First-principles data

compound  space group  theory  remark  cell volume per atom [Å³ per atom]  experiment
ordered Al₀.₇₅Ga₀.₂₅As  P4̄3m  DFT (PBEsol)  doubtful  22.9  -
FeB-type YNi  Pnma  DFT (PBE)  -  20.1  volume = 20.34 Å³/atom (diffraction)
ordered ZnS₀.₅Se₀.₅  P4̄m2  PET-OMat-S+D3(BJ) (machine-learned potential)  -  21.0  -
t-ZrO₂  -  DFT (PBEsol)  -  11.1  volume = 11.16 Å³/atom (diffraction)